First-principles data

1. MnCoIrSi (manganese cobalt iridium silicide) in P4/nmm: DFT-r2SCAN density ρ 11.38 g cm⁻³, energy relative to competing phases -12 meV per atom, E_coh per atom 5.50 eV per atom, total density of states (TDOS) at EF 0.17 per eV per atom
2. RuCu3Si3 (ruthenium copper silicide) in P-1: DFT-r2SCAN enthalpy of formation -0.2 eV per atom
3. Mn3Al4Si2 (manganese aluminum silicide) in C2, u: 6.5, double counting: fixed, bands: r2scan, kelvin: 600: r²SCAN+DMFT at 600 K with U = 6.5 eV and a fixed double counting proportion of states on the magnetic ions at the poorer edge of the DMFT band gap, defined as 0 if the gap is absent or set by a broad band 0.00 %
4. SrCuMoN3 (strontium copper molybdenum nitride) in P21/c, spin polarisation off: DFT-r2SCAN enthalpy of formation -0.6 eV per atom
5. Ta4Si (tantalum silicide) in P4/mbm: DFT-r2SCAN enthalpy of formation -0.3 eV per atom
6. Ru3Si in Pmma: DFT-r2SCAN enthalpy of formation -0.3 eV per atom
7. YCoTiI7 (yttrium cobalt titanium iodide) in P-3: r²SCAN+U+rVV10 enthalpy of formation -1.0 eV per atom
8. Na2HgO2 in I4/mmm: DFT-r2SCAN mean atomic volume 15 Å³ per atom [experiment: volume = 15.49 Å³/atom (diffraction)]